Benchmark for Sm2Te3 (Pnma)

Density
- calculated, r2SCAN+rVV10: 7.23 g/cm³
- calculated, r²SCAN: 7.1 g/cm³
- calculated, LDA: 7.628 g/cm³
- calculated, HSE06+D3: 7.63 g/cm³
- experiment: 7.31 g/cm³ (orthorhombic)

Band gap
- calculated, LDA: 0.00 eV
- experiment: 0.7 eV